Calculated properties

hexagonal Ru7B3 [P63mc, hexagonal], +1% biaxial strain in the (10-10) plane | r²SCAN | density of electronic states g(E) within roughly 0.4 eV on either side of the Fermi level 0.841 states/eV per atom | energy difference ΔE with respect to the unstrained lattice 3.447 meV/atom | mean in-plane normal stress in the tension-positive convention 4.802 GPa
cubic SrCu3Ru4O12 [Im-3, cubic] | PBE | density of electronic states g(E) within roughly 0.4 eV on either side of the Fermi level 0.723 states/eV per atom | spin polarization near the Fermi level 0.55 % | largest single-site spin moment (m_max) 0.545 Bohr magnetons
orthorhombic Ca3Ga8 [Immm, orthorhombic], +2% biaxial strain in the (001) plane, other dimensions held | PBE+D3 | density of electronic states g(E) within roughly 0.4 eV on either side of the Fermi level 0.361 states/eV per atom
orthorhombic MnRhSi [Pnma, orthorhombic] | PBE | density of electronic states g(E) within roughly 0.4 eV on either side of the Fermi level 0.512 states/eV per atom | spin polarization near the Fermi level -27.15 % | largest single-site spin moment (m_max) 3.691 Bohr magnetons
trigonal Nb5ZrN6 [P-3m1, trigonal], on the lattice of Hf5ZrN6 | LAK | density of electronic states g(E) within roughly 0.4 eV on either side of the Fermi level 0.492 states/eV per atom
monoclinic W3Mo5N8 [Cm, monoclinic], +2% biaxial strain in the (001) plane, other dimensions held | PBEsol | density of electronic states g(E) within roughly 0.4 eV on either side of the Fermi level 0.391 states/eV per atom | energy difference ΔE with respect to the unstrained lattice 17.42 meV/atom | mean in-plane normal stress in the tension-positive convention 13.60 GPa
monoclinic TiVO4 [P21/c, monoclinic] | vdW-DF-C09 (remark: doubtful) | density of electronic states g(E) within roughly 0.4 eV on either side of the Fermi level 0.417 states/eV per atom | spin polarization near the Fermi level 77.27 %
orthorhombic FeSn2 [Fmmm, orthorhombic], +1% uniaxial strain along [001] | PBEsol | density of electronic states g(E) within roughly 0.4 eV on either side of the Fermi level 0.536 states/eV per atom | largest single-site spin moment (m_max) 1.684 Bohr magnetons | energy difference ΔE with respect to the unstrained lattice 1.047 meV/atom | uniaxial stress (tension positive) 1.835 GPa [measured: unstrained FeSn2 (I4/mcm): ordered moment 1.7 μB (for Fe, at 5 K)]
trigonal W2NbCrN4 [P3m1, trigonal], -1% biaxial strain in the (0001) plane | PBEsol | density of electronic states g(E) within roughly 0.4 eV on either side of the Fermi level 0.459 states/eV per atom | energy difference ΔE with respect to the unstrained lattice 4.647 meV/atom | mean in-plane normal stress in the tension-positive convention -7.923 GPa
monoclinic Ti6CN5 [P2/m, monoclinic], +1.5% uniaxial strain along [010] | PBEsol (remark: doubtful: the average over energy may be far from the value at the Fermi level itself, and can even change the other way) | density of electronic states g(E) within roughly 0.4 eV on either side of the Fermi level 0.383 states/eV per atom
Hf3NbO8 [Amm2], -2% uniaxial strain along [010] | PBEsol (remark: doubtful: the average over energy may be far from the value at the Fermi level itself, and can even change the other way) | density of electronic states g(E) within roughly 0.4 eV on either side of the Fermi level 0.308 states/eV per atom
monoclinic Pt3NiGe2Si2 [Pm, monoclinic], +1.2% uniaxial strain along [001] | PBEsol | density of electronic states g(E) within roughly 0.4 eV on either side of the Fermi level 0.297 states/eV per atom | energy difference ΔE with respect to the unstrained lattice 1.003 meV/atom | uniaxial stress (tension positive) 1.724 GPa